At the r2SCAN level, BiSi<sub>2</sub>NbO<sub>8</sub> (100) [I-4m2, tetragonal] (10.2 Å thick) shows a CBM depth below vacuum of 4.67 eV.
At the PBE level, aluminum arsenide (110) (12.2 Å thick) shows a CBM depth below vacuum of 4.29 eV. Measurements on AlAs (zincblende, F-43m) find an electron affinity of 3.5 eV (298 K).
According to HSEsol, Ga<sub>2</sub>AlAsSb<sub>2</sub> (11-20) [P3m1, trigonal] (4.3 Å thick) has a CBM depth below vacuum of 3.63 eV.
At the LDA level, ordered In<sub>0.5</sub>Al<sub>0.5</sub>As<sub>0.5</sub>Sb<sub>0.5</sub> (11-20) [R3m, rhombohedral] (3.9 Å thick) shows a CBM depth below vacuum of 4.09 eV.
At the PBEsol level, the (100) surface of rutile TiO2 [P42/mnm] (11.5 Å film) shows a CBM depth below vacuum of 5.53 eV. As measured, TiO2 (rutile, P42/mnm) has an electron affinity of 4 eV.
At the PBEsol level, B1 zinc oxide (001) (8.5 Å thick) shows a CBM depth below vacuum of 4.38 eV. In the lab, ZnO (P63mc) shows an electron affinity of 4.35 eV (approximate).
According to PBE, InGaAlAs<sub>3</sub> (11-20) [P3m1, trigonal] (8.3 Å thick) has a CBM depth below vacuum of 3.90 eV.
At the HSE06@PBE level, ordered MgS<sub>0.5</sub>Se<sub>0.5</sub> (11-20) [R-3m, rhombohedral] (3.8 Å thick) shows a CBM depth below vacuum of 3.16 eV.
At the PBE0@PBE level, a nanosheet of Hf<sub>2</sub>ZrSe<sub>6</sub> [P-31m, trigonal] (2L) shows a CBM depth below vacuum of 4.44 eV.
At the HSE06 level, neutral antisite Mg on the Cd sublattice in a sheet of ordered Mg<sub>0.5</sub>Cd<sub>0.5</sub>I<sub>2</sub> (36-atom supercell) shows a CBM depth below vacuum of 3.49 eV.
At the LAK level, a nanosheet of ordered InSb<sub>3</sub>Se<sub>3</sub>Te<sub>2.5</sub>S<sub>0.5</sub> shows a CBM depth below vacuum of 4.60 eV.
At the PW91 level, ordered AlP<sub>0.5</sub>As<sub>0.5</sub> (11-20) [R3m, rhombohedral] (9.9 Å thick) shows a CBM depth below vacuum of 4.53 eV.
According to LDA, LiBeAs (100) [P4/nmm, tetragonal] (5.6 Å thick) has a CBM depth below vacuum of 3.98 eV.
According to r2SCAN, cubic double perovskite BYNO (110) (6.0 Å thick) has a CBM depth below vacuum of 2.45 eV.
At the PBE level, the (10-10) surface of wurtzite GaN [P63mc] (8.3 Å film) shows a CBM depth below vacuum of 3.96 eV. In experiments on it, the electron affinity is 4.06 eV ((10-10) face, scanning tunnelling spectroscopy in vacuum).
According to PBE, chalcopyrite MgSnAs<sub>2</sub> (110) (8.7 Å thick) has a CBM depth below vacuum of 4.29 eV.
At the PBE level, ScCoTe (110) [F-43m, cubic] (6.4 Å thick) shows a CBM depth below vacuum of 3.52 eV.
According to r2SCAN, hafnium silicate (010) [Cmmm, orthorhombic] (6.6 Å thick) has a CBM depth below vacuum of 4.91 eV.
According to r2SCAN, WZ indium phosphide (10-10) (10.8 Å thick) has a CBM depth below vacuum of 3.99 eV. In experiments on InP (zincblende, F-43m), the electron affinity is 4.38 eV.
At the HSE06 level, a nanosheet of Ge<sub>2</sub>SiH (fluorine replacing the outermost hydrogen) shows a CBM depth below vacuum of 6.05 eV.
At the PBE level, a (10-10) film of GaP (about 10 Å thick) shows a CBM depth below vacuum of 3.83 eV.
At the LAK level, a sheet of Sn2SSe [P21/m] (1 layer) shows a CBM depth below vacuum of 2.99 eV.
At the LDA level, GaBP<sub>2</sub> (11-20) [R3m, rhombohedral] (5.2 Å thick) shows a CBM depth below vacuum of 4.15 eV.
At the r2SCAN+D3(BJ) level, a nanosheet of In<sub>5</sub>GaSe<sub>6</sub> [Cm, monoclinic] (2L) (remark: doubtful) shows a CBM depth below vacuum of 4.28 eV.
According to HSE06@PBE, beta-silicon carbide (110) (hydrogen-terminated film, 10.8 Å thick) has a CBM depth below vacuum of 2.92 eV.
At the PBEsol level, indium oxide (001) [C2/m, monoclinic] (13.2 Å thick) shows a CBM depth below vacuum of 5.81 eV. In experiments on In2O3 (Ia-3), the electron affinity is 4.5 eV.
According to PBE+D3(BJ), Al<sub>4</sub>N<sub>3</sub>P (11-20) [P3m1, trigonal] (8.2 Å thick) has a CBM depth below vacuum of 3.46 eV.
According to PBEsol, monoclinic InGaO<sub>3</sub> (100) (12.7 Å thick) has a CBM depth below vacuum of 4.96 eV.
According to PBE+D3(BJ), a nanosheet of BiSbTe<sub>3</sub> [R3m, rhombohedral] (layer number N = 1) has a CBM depth below vacuum of 4.23 eV.
At the PBEsol level, rutile tin dioxide (001) (8.0 Å thick) shows a CBM depth below vacuum of 5.92 eV. Experiment gives SnO2 (P42/mnm) an electron affinity of 4.9 eV.
At the HSE06 level, the (010) surface of SnHfS3 [Pnma] (5.5 Å film) shows a CBM depth below vacuum of 3.89 eV.
According to HSE06+D3(BJ)-ATM, a nanosheet of ordered W<sub>0.5</sub>Mo<sub>0.5</sub>Se<sub>2</sub> [Pmmn, orthorhombic] (layer number N = 1) has a CBM depth below vacuum of 3.52 eV.